Heusler Ni2MnSb (Fm-3m), uniaxially strained by +1% along [001] | PET-OMat-S (machine-learned potential) | elastic strain energy: 0.047 meV per atom | applied uniaxial stress (σ > 0 for tension): 0.088 GPa
NpSi2 (C2/c), ε_biax = +3% in the (001) plane | PBEsol | unit-cell parameter a: 5.652 Å | cell parameter along the b axis: 5.645 Å | unit cell dimension c: 7.400 Å | calculated density: 8.889 g/cm³ | avg. NN distance rNN: 2.535 Å | shortest bond length from Np to its first coordination sphere: 3.031 Å [measured: unstrained NpSi2 (I41/amd): density 9.027 g/cm³ (X-ray)]
Al3GaO4 (C2), -1% biaxial strain in the (001) plane | PBEsol | hole effective mass (harmonic mean over directions): 1.028 mₑ | optical transition energy (median): 6.543 eV | elastic strain energy: 2.693 meV per atom | average in-plane normal stress (+ tensile, − compressive): -3.103 GPa
CoTaSe5 (Cmcm), uniaxially strained by +2.25% along [100] | HISS | calculated band gap: 0.00 eV
Pt2WSe4STe (Cm) | r2SCAN | cell volume per atom: 22.2 Å^3/atom
MoReSe4 (Cmmm) | r2SCAN | calculated density: 7.823 g/cm³ | avg. NN distance rNN: 2.477 Å | unit-cell parameter a: 8.595 Å | cell parameter along the b axis: 8.611 Å | unit cell dimension c: 3.431 Å | average of the 6 shortest interatomic distances from the Mo site: 2.508 Å
CdSiN2 (I-42d), ε_biax = +2.4% in the (001) plane | HLE17 | calculated band gap: 2.16 eV
SnAgPd2 (P4/mmm) | HSE06 | ΔEf: -0.46 eV/atom
Ni4PtCo (Pm) | PBEsol | unit-cell parameter a: 4.328 Å | cell parameter along the b axis: 2.560 Å | unit cell dimension c: 6.137 Å | calculated density: 11.94 g/cm³ | avg. NN distance rNN: 2.454 Å | lattice angle β of the conventional cell: 90.60 degrees
AlInMn2 (P4/mmm) | PBEsol | polycrystalline transverse sound velocity: 3.203 km s⁻¹ | Debye temperature from elastic constants: 435.6 K
Cs2MnF6 (P-3m1), +1% biaxial strain in the (0001) plane | LDA | cell volume per atom: 16.2 Å^3/atom
BaSbO3 (C2/m) | PBEsol | lowest q = 0 optical phonon frequency ν_opt (minus sign if imaginary): 27.24 1/cm | mean electronic dielectric constant ε∞: 7.174 | n_avg (long-wavelength limit, mean over directions): 2.678
Rn (Im-3m), under 6 GPa | LDA | calculated band gap: 4.32 eV
Ni4PdCo2Ru (P-4m2) | PBEsol | calculated band gap: 0.00 eV
Ru2MnAs (P4/mmm), up-up-down spin configuration | LDA | magnetic moment per atom: 0.27 μB/atom
VO2 (Fmm2) | r2SCAN+D3(BJ) | N(E) within ~0.2 eV of EF: 0.414 states/eV per atom | average Fermi velocity: 1.556 10⁵ m/s | spin polarization P close to the Fermi level: -74.38 % | largest local spin magnetic moment μ_spin: 0.649 Bohr magnetons
KPN2 (Fd-3m) | PBEsol | conduction-band effective mass: 0.49 mₑ
AgCN (R3m) | GW (G0W0@PBEsol) | calculated band gap: 5.57 eV
PtRhCo8 (P4/m), +2% biaxial strain in the (001) plane | r2SCAN | cell volume per atom: 11.9 Å^3/atom
MoRuCo (Amm2), -0.5% biaxial strain in the (001) plane | MACE-MPA-0 (machine-learned potential) | cell volume per atom: 13.3 Å^3/atom
L12 Pt3Ti (Pm-3m), uniaxially strained by -0.5% along [001] | PBEsol (remark: doubtful) | N(E) within ~0.2 eV of EF: 0.453 states/eV per atom
AlMn (Imma), spin-unpolarized | r2SCAN | calculated band gap: 0.00 eV
LiGaSnSe4 (C2) | PBEsol | cell volume per atom: 25.9 Å^3/atom
2H delafossite CrCuO2, ε_biax = +0.75% in the (0001) plane | rigid-ion Morse (force field) | cell volume per atom: 11.4 Å^3/atom [measured: unstrained CrCuO2 (P63/mmc): volume 10.92 Å³/atom (diffraction)]
InScY2N4 (Cmmm) | r2SCAN (remark: without LO-TO splitting) | highest phonon wavenumber at q = 0 (without LO–TO splitting): 629 1/cm
CrTiSb (Pnma) | mBEEF (remark: doubtful) | magnetic moment per atom: 0.00 μB/atom
W3Au (Pm-3n) | r2SCAN+rVV10 | N(E) within ~0.2 eV of EF: 0.650 states/eV per atom
Pd3Cr (I4/mmm), under 5 GPa | r2SCAN | cell volume per atom: 14.4 Å^3/atom
CS2 (P4_2/mnm), under 1.5 GPa | mBJ | conduction-band effective mass: 1.24 mₑ
IrCu2Mn3Si6 (C2/m) | r2SCAN | calculated density: 7.884 g/cm³ | avg. NN distance rNN: 2.434 Å | unit-cell parameter a: 8.063 Å | cell parameter along the b axis: 5.659 Å | unit cell dimension c: 6.283 Å | lattice angle β of the conventional cell: 106.4 degrees
InAlTe2 (I4/mcm) | optB86b-vdW (remark: doubtful: it includes the strain energy of another functional's geometry) | ΔEf: -0.39 eV/atom
MnPb4Se2Te3 (I4mm), ε_biax = +2.4% in the (001) plane, all other strains zero | HSE06 (remark: not the ground state) | calculated band gap: 0.90 eV